Simulation summary

Calculations on MgHgSeTe (R3m) with DFT-PBEsol (remark: without LO-TO splitting) yield a highest zone-center phonon frequency of 248 cm⁻¹. With r2SCAN+rVV10, we obtain for Li₂TaNbO₆ (C2/m, #12) (remark: doubtful) a mean electron effective mass of 1.67 electron masses. With DFT-PBEsol, we obtain for Sr₂HfSnO₆ (P4/m, #83) (at 8 GPa) a change in volume of -4.486 %. Calculations on MgSiP₂ (magnesium silicon phosphide) (Pna2₁, #33) with DFT-PBEsol yield a hole mass (harmonic mean over directions) of 0.441 m_e. Experiment gives AlSb (F-43m) a Poisson's ratio of 0.268 (isotropic average of measured elastic constants), a Knoop hardness of 4 GPa, a longitudinal speed of sound of 4.85 km/s (298 K), a transverse speed of sound of 2.84 km/s and a Debye temperature of 292 K. With PBE+D3(BJ), we obtain for AlSb (aluminum antimonide) a Poisson's ratio (Hill average) of 0.260, a Vickers hardness (empirical estimate) of 4.626 GPa, a longitudinal speed of sound in a polycrystal of 4.731 km/s, a transverse speed of sound in a polycrystal of 2.696 km/s and an elastic Debye temperature of 289.4 K. With PBE+U, we obtain for Sr₃NbV₂O₉ (P1, #1) a largest spin moment on one atom of 1.730 μB. Calculations on GeSi4C5 (P3m1) with DFT-r2SCAN (remark: doubtful: it includes the strain energy of another functional's geometry) yield a formation energy of -0.2 eV per atom. Calculations on In3AlN4 (Pm) (-0.75% biaxial strain in the (100) plane) with DFT-PBEsol yield a hole mass (harmonic mean over directions) of 0.160 m_e, an energy relative to the unstrained cell of 1.618 meV/atom and a mean in-plane stress, positive in tension of -2.215 GPa. Calculations on KLaTi2O6 (I-42m) with MACE-MPA-0 (machine-learned potential) (remark: without LO-TO splitting) yield a highest zone-center phonon frequency of 784 cm⁻¹. With DFT-PBEsol, we obtain for In2GaAlS5O (Cm) (-3.6% uniaxial strain along [010]) (remark: doubtful) a hole mass (harmonic mean over directions) of 0.593 m_e. Calculations on NbWSe₄ (P-6m2, #187) (-1.2% biaxial strain in the (0001) plane) with PBE+D3(BJ) yield a volume of 20 Å³ per atom. Calculations on Sn₂WSiO₈ (R3m, #160) with DFT-r2SCAN yield a mean electron effective mass of 0.70 electron masses. Calculations on a 2D slab of CoMoS₂Se₂ (+1.5% uniaxial strain in its plane, at right angles to a shortest lattice vector) with DFT-PBEsol yield a work function of 5.0 eV. Calculations on SnSiO₄ (F222, #22) (-3% biaxial strain in the (001) plane, other dimensions held) with MACE-MPA-0 (machine-learned potential) yield an energy relative to the unstrained cell of 14.77 meV/atom and a mean in-plane stress, positive in tension of -4.638 GPa. In experiments on unstrained NaMgBO3 (C2/c), the volume is 10.02 Å³/atom (295 K, diffraction). With DFT-PBE, we obtain for NaMgBO₃ (C2/c, #15) (+0.5% uniaxial strain along [100]) a volume of 10 Å³ per atom. As measured, InN (F-43m) has a highest zone-centre phonon of 457 cm⁻¹ (film, Raman scattering). Calculations on InN (indium nitride) (F-43m, #216) (+2% uniaxial strain along [111]) with DFT-PBE (remark: without LO-TO splitting) yield a highest zone-center phonon frequency of 431 cm⁻¹. With DFT-PBEsol, we obtain for a sheet of H2FeO2 a work function of 1.5 eV. Calculations on AgAl₇ (R-3m, #166) with PET-OMat-S (machine-learned potential) yield a shear modulus (Hill average) of 27.08 GPa, a Young's modulus (Hill average) of 72.55 GPa, an elastic constant C11 of 110.1 GPa, an elastic constant C12 of 56.74 GPa, an elastic constant C13 of 57.92 GPa and an elastic constant C33 of 112.8 GPa. With PET-MAD-S 1.6 (machine-learned potential), we obtain for Li6PAs (P-6m2) (+1.5% biaxial strain in the (10-10) plane) an energy relative to the unstrained cell of 2.075 meV/atom and a mean in-plane stress, positive in tension of 1.414 GPa. With DFT-r2SCAN, we obtain for a 2D slab of SnSe₂ (tin diselenide) an electron affinity of 5.2 eV. With PET-OMAD-S (machine-learned potential), we obtain for Si₂CGe (P-4m2, #115) a volume of 15 Å³ per atom. Calculations on GaAl₂BP₄ (Cm, #8) with DFT-PBE yield a formation energy of -0.2 eV per atom. Calculations on a sheet of Sn2NBr (-0.8% uniaxial strain in its plane, at right angles to a shortest lattice vector) with DFT-PBE yield a lattice constant a of 3.690 Å, a lattice constant b of 4.704 Å, a mean distance to the nearest neighbour of 2.387 Å, a height between the outermost atoms of 8.642 Å, a shortest distance from N to its first shell of neighbours of 2.228 Å and a longest distance from N to its first shell of neighbours of 2.289 Å. With DFT-PBEsol, we obtain for Mg₂Zn₃S₅ (R3m, #160) a volume of 20 Å³ per atom.